antifluorite Mg₂Si
functional: revPBE+D3
single-crystal elastic constant C33: 129 GPa
single-crystal elastic constant C44: 52.0 GPa
single-crystal elastic constant C66: 52.0 GPa
experiment: C44 = 46.4 GPa

α-CdSO₄
functional: revPBE+D3
average volume per atom: 12.5 Å³/atom
experiment: volume = 12.12 Å³/atom (diffraction)

MnP-type PdGe in Pnma
functional: optB86b-vdW
lattice parameter a: 5.812 Å
b: 3.561 Å
c: 6.263 Å
experiment: a = 5.8, b = 3.5 Å (powder, X-ray diffraction, on the paper's own axes)

trigonal Ni₃₁Si₁₂ in P321
functional: revTPSS
lattice parameter a: 6.581 Å
c: 12.082 Å
experiment: a = 6.671, c = 12.288 Å (hexagonal, X-ray diffraction)

iridarsenite (IrAs₂) in P2₁/c
functional: BLYP
calculated Eg (direct): 0.67 eV

monoclinic MnCoNiLi₃O₆ in C2
functional: r²SCAN+rVV10
remark: without LO-TO splitting
highest Γ-point phonon frequency: 614 cm-1

CoTa2O6 in P42/mnm
functional: r²SCAN0
average volume per atom: 11.3 Å³/atom
experiment: volume = 11.43 Å³/atom (diffraction)

cubic Al₂CuO₄ in Fd3̄m
functional: BEEF-vdW
formation energy from the elements: -2.26 eV atom⁻¹
experiment: formation enthalpy = -1824 kJ/mol (powder, DSC of the reaction with CO)

Zn2SiO4 in R-3
functional: revPBE+D3
average volume per atom: 12.7 Å³/atom
experiment: volume = 12.46 Å³/atom (diffraction)

orthorhombic Li₂GeO₃ in Cmc2₁
functional: B3LYP
orientation-averaged shear modulus G: 46.4 GPa
polycrystalline Young's modulus E: 114 GPa
isotropic transverse contraction ratio: 0.229
single-crystal elastic constant C11: 132 GPa
single-crystal elastic constant C12: 38.3 GPa
single-crystal elastic constant C13: 40.1 GPa

monoclinic SbTeI in C2/m, on the r2SCAN+rVV10 structure
functional: CAM-B3LYP
calculated band gap: 3.54 eV
experiment: SbTeI (phase not stated): optical gap = 1.25 eV (along c, E parallel to c)

orthorhombic OsB₂
functional: r²SCAN+D4
formation energy from the elements: -0.24 eV atom⁻¹

fluorite-type SrCl₂ in Fm3̄m
functional: MS2
K0: 38 GPa
experiment: bulk modulus = 36.81 GPa (fluorite, single crystal, 298 K, adiabatic, Hill average from single-crystal elastic constants, Brillouin scattering)

cubic Laves phase Zn₂Zr
functional: RPBE
site-resolved spin magnetic moment of Zr: 0.60 Bohr magnetons

L21 GaMnRu₂
functional: PBE+D3
lattice parameter a: 5.933 Å
experiment: a = 5.992 Å (L21, 298 K)

AlTi₃C₂ MAX phase
functional: SCAN
formation energy from the elements: -0.88 eV atom⁻¹

HfB2O5 in P21/c
functional: HSE06
orientation-averaged shear modulus G: 147 GPa
polycrystalline Young's modulus E: 367 GPa
isotropic transverse contraction ratio: 0.245
single-crystal elastic constant C11: 421 GPa
single-crystal elastic constant C12: 146 GPa
single-crystal elastic constant C13: 110 GPa

orthorhombic CuLa₃O₂S₃ in Pnma
functional: PBEsol
lattice parameter a: 13.886 Å
b: 3.893 Å
c: 12.381 Å
experiment: a = 14.032, b = 3.934, c = 12.521 Å (diffraction, on the paper's own axes)

C15 HfZn2 in Fd-3m
functional: B3LYP
lattice parameter a: 7.424 Å
experiment: a = 7.32 Å (experimental value quoted from Drašner and Blažina)

antifluorite Be₂B
functional: optB86b-vdW
K0: 147 GPa
experiment: bulk modulus = 124 GPa (298 K, adiabatic)

Y₂C electride in R3̄m
functional: MS2
average volume per atom: 22.9 Å³/atom
experiment: volume = 22.71 Å³/atom (diffraction)

orthorhombic CdCeCsSe₃ in Cmcm
functional: SCAN
lattice parameter a: 4.402 Å
b: 16.044 Å
c: 11.443 Å
experiment: a = 4.388, b = 15.758, c = 11.424 Å (153 K, diffraction, on the paper's own axes)

brucite MgO₂H₂
functional: rev-vdW-DF2
single-crystal elastic constant C33: 63.0 GPa
single-crystal elastic constant C44: 26.3 GPa
single-crystal elastic constant C66: 57.2 GPa
experiment: C33 = 46.3 GPa (brucite, trigonal, single crystal, 300 K, Brillouin scattering), C44 = 21.7 GPa (brucite, trigonal, single crystal, 300 K, Brillouin scattering)

chalcopyrite ZnGeAs₂
functional: RPBE
K0: 54 GPa

pyrite-type OsS₂
functional: revPBE+D3
calculated band gap: 0.00 eV
experiment: optical gap = 2.0 eV (298 K)

AuCu3-type Al₃U
functional: r²SCAN-L
remark: in its own antiferromagnetic order
magnetization M: 0.00 Bohr magnetons per atom

orthorhombic La₂S₃ in Pnma
functional: LDA
formation energy from the elements: -2.28 eV atom⁻¹
experiment: formation enthalpy = -1287 kJ/mol, or -2.668 eV/atom (orthorhombic)

corundum-type Ti2O3 in R-3c
functional: HSE06+D3
single-crystal elastic constant C33: 303 GPa
single-crystal elastic constant C44: 80.5 GPa
single-crystal elastic constant C66: 104 GPa

sulvanite VCu₃S₄
functional: PBE+U
remark: the highest of several
LO phonon frequency at Γ: 444 cm-1

BiCuOSe in P4/nmm
functional: PBE+D3
lattice parameter a: 3.912 Å
c: 8.892 Å
experiment: a = 3.929, c = 8.929 Å (powder XRD)

chalcopyrite ZnSnAs2 in I-42d
functional: BEEF-vdW
K0: 50 GPa

monoclinic Hg₂SO₄ in P2/c
functional: PET-OMat (a learned potential that was trained on PBE), at its own relaxed structure and not DFT's
average volume per atom: 18.4 Å³/atom
experiment: volume = 16.59 Å³/atom (295 K, diffraction)